Simulation summary

crystal  symmetry  case  experiment  method  remark  result
Fe2B (diiron boride)  #140  -  ordered moment = 1.9 μB (tetragonal CuAl2-type, for Fe)  r2SCAN  -  D(E) averaged from about 0.4 eV below to about 0.4 eV above E_F 0.461 states/eV per atom; electron spin polarization in an energy window around E_F -44.33 %; largest on-site spin moment 2.449 μB
ordered Ta0.5Nb1.5VC3  #12  -  -  r2SCAN  -  D(E) averaged from about 0.4 eV below to about 0.4 eV above E_F 0.394 states/eV per atom
Ga2PAs  P3m1  (11-20) surface, 3.9 Å film  bulk GaP0.5As0.5 (alloy, F-43m): band gap = 2.05 eV  PBE  -  computed band gap 1.89 eV
Cd2HgSeTe2  #156  (11-20) surface plane, thickness t = 6.8 Å  -  LDA  doubtful: it includes the strain energy of another functional's geometry  surface energy per unit area 0.40 J/m2
intermetallic YIn3  -  (111)-cut slab, approx. thickness 10 Å, Mg instead of the outermost In  -  WC  doubtful  D(E) averaged from about 0.2 eV below to about 0.2 eV above E_F 0.784 states/eV per atom
ordered Hf0.5Ti0.5O2  #13  -  -  PBE  -  average bond length from Hf to its 6 closest atoms 2.075 Å
MnP-type tungsten phosphide  -  (001) surface plane, thickness t = 6.3 Å  -  PBE  -  surface energy per unit area 2.17 J/m2
titanium vanadium cobalt silicide (TiVCo2Si2)  #31  -  -  MACE-MPA-0 (machine-learned potential)  -  shear modulus (VRH average) 88.13 GPa; E_VRH 229.3 GPa; ν_H 0.301; aggregate compressional wave velocity V_P 7.192 km s⁻¹; S-wave velocity of the polycrystalline material 3.840 km s⁻¹; Debye temperature derived from elastic moduli 548.3 K
MgZn2O3  P3m1  Cu substituting for Zn (site 1 of 4), 1 in 12  -  PBE  -  total magnetic moment per cell 1 μB; largest on-site spin moment 0.574 μB
spinel Y2CdSe4  -  -  -  MACE-MPA-0+D3(BJ) (machine-learned potential)  -  highest Γ-point phonon frequency of the simulation cell 218.7 cm⁻¹
CsGaS2-mC16  -  neutral sulfur monovacancy, 32-atom supercell, referenced to the pure elements  -  PBEsol  -  E_f 2.35 eV
Sr3Zr2SnO9  Cmmm  -  -  MACE-MPA-0 (machine-learned potential)  -  V/N 14.5 A^3/atom
magnesium beryllium oxide (MgBeO2)  #156  (11-20) surface plane, thickness t = 7.5 Å  -  LDA  doubtful: it includes the strain energy of another functional's geometry  surface energy per unit area 1.16 J/m2
MnSb (manganese antimonide)  #194  -  formation enthalpy = -27.2 kJ/mol (hexagonal, 298 K)  PET-OMat-S (machine-learned potential)  -  E_form -0.04 eV per atom
BiSb3SeTe5  #8  2D slab, layer count 2  -  LDA  doubtful  VBM depth below vacuum 4.89 eV
yttrium scandium indium nitride (Y2Sc2InN5)  #160  -  -  r2SCAN  -  lattice parameter a 3.332 Å; lattice parameter c 40.32 Å
fluorite-type cobalt disilicide  #225  (111) surface plane, thickness t = 9.2 Å  CoSi2 (Fm-3m): work function = 4.77 eV (photoemission in ultrahigh vacuum)  PBE  -  work function Φ 5.07 eV
tantalum nitride (Ta4N5)  #87  (001) surface plane, thickness t = 6.4 Å  -  PBE  -  D(E) averaged from about 0.2 eV below to about 0.2 eV above E_F 0.342 states/eV per atom
CrB-type nickel monoboride  -  (001) surface plane, thickness t = 7.4 Å  -  PBEsol  -  work function Φ 5.27 eV
Mg2BiSb3O12  #35  neutral magnesium monovacancy (site 1 of 2), 36-atom simulation cell  -  PBEsol+D3(BJ)  doubtful: the moment doesn't fit the electron count, so bands are partly filled on this k-mesh  total magnetic moment per cell 0.986 μB; largest on-site spin moment 0.377 μB
Si2GeN4  #11  -  -  PBE  doubtful  E_form -0.73 eV per atom
VWGe2Si2  #38  neutral silicon-on-tungsten antisite, 36-atom supercell, referenced to the pure elements  -  PBE  -  E_f 3.44 eV
CuZr2Sb3  P-4m2  Si substituting for Sb (5-fold site), 16.7% Si  -  PBEsol  doubtful  lattice parameter c 8.634 Å
In2Ga3AlSb6  Pm  -  -  LDA  -  average bond length from In to its 4 closest atoms 2.768 Å; average bond length from Ga to its 4 closest atoms 2.645 Å
scandium indium nitride (Sc4In3N7)  #12  neutral indium monovacancy (site 2 of 2), 42-atom supercell, referenced to the pure elements  -  r2SCAN  doubtful: it includes the strain energy of another functional's geometry  E_f 4.74 eV
lanthanum nickel germanide (LaNi2Ge2)  #139  neutral nickel monovacancy, 25-atom simulation cell  -  PBEsol  doubtful: the average over energy may be far from the value at the Fermi level itself, and can even change the other way  D(E) averaged from about 0.4 eV below to about 0.4 eV above E_F 0.750 states/eV per atom
indium aluminum arsenide (In2AlAs3)  #44  (010) surface plane, thickness t = 18.9 Å  -  WC  -  VBM depth below vacuum 4.91 eV
CuAlNCl  #156  (11-20) surface plane, thickness t = 4.9 Å  -  PBE+D3  doubtful: it includes the strain energy of another functional's geometry  surface energy per unit area 1.38 J/m2
intermetallic Co3Ru  #194  (0001) surface plane, thickness t = 6.0 Å  -  PBEsol  -  surface energy per unit area 2.74 J/m2
hexagonal Pd2Ge  #189  -  -  PBEsol  -  D(E) averaged from about 0.2 eV below to about 0.2 eV above E_F 0.219 states/eV per atom
TaNbN  P4/nmm  (100) surface, 6.3 Å film  -  PBEsol  -  D(E) averaged from about 0.2 eV below to about 0.2 eV above E_F 0.798 states/eV per atom
hafnium tantalum selenide (HfTaSe4)  #10  -  -  PBE+D3(BJ)  -  D(E) averaged from about 0.2 eV below to about 0.2 eV above E_F 0.346 states/eV per atom